Within r²SCAN, Y3InO in Pm-3m is found to have a density of states within about 0.2 eV of the Fermi level of 0.582 states/eV per atom, a shear modulus (Hill average) of 49.99 GPa, a Young's modulus (Hill average) of 125.9 GPa, an elastic constant C11 of 150.3 GPa, an elastic constant C12 of 55.42 GPa and an elastic constant C44 of 51.77 GPa.
Within PBEsol, ZrTaAl₄ in F-43m is found to have a Drude plasma energy (mean over directions) of 4.105 eV, a resistivity times mean free path, ρλ (mean over directions) of 16.28 10⁻¹⁶ Ω m², a Poisson's ratio (Hill average) of 0.219, a longitudinal speed of sound in a polycrystal of 6.387 km/s, a transverse speed of sound in a polycrystal of 3.830 km/s and an elastic Debye temperature of 497.3 K.
Within r²SCAN, MgWS₄ in P2/c (-4.5% (100) biaxial strain) (remark: without LO-TO splitting) is found to have a highest zone-center phonon of 465 cm⁻¹.
ordered Zn₀.₂₅Cd₀.₇₅Se₀.₂₅Te₀.₇₅ in Pmm2 was studied in LDA, where its lowest optical phonon at the zone centre (negative if imaginary) equals 29.88 cm⁻¹.
In the lab, FePt (P4/mmm) shows a formation enthalpy of -46 kJ/mol (high-temperature direct synthesis calorimetry). Within RPA@PBEsol, iron platinum in P4/nmm (remark: doubtful: it includes the strain energy of another functional's geometry) is found to have a formation energy of -0.20 eV per atom.
Within r²SCAN, MgNbRuNi in F-43m is found to have an electron-phonon coupling constant λ of 0.489 and an electrons' mean free path at 300 K of 3.147 nm.
MgHfZn2 in Fm-3m was studied in HSE06, where its elastic constant C44 equals 68.88 GPa, its Poisson's ratio (Hill average) equals 0.248, its longitudinal speed of sound in a polycrystal equals 4.435 km/s, its transverse speed of sound in a polycrystal equals 2.566 km/s and its elastic Debye temperature equals 326.4 K.
scandium(III) selenide in R-3 was studied in PBEsol (remark: without LO-TO splitting), where its highest zone-center phonon equals 312 cm⁻¹.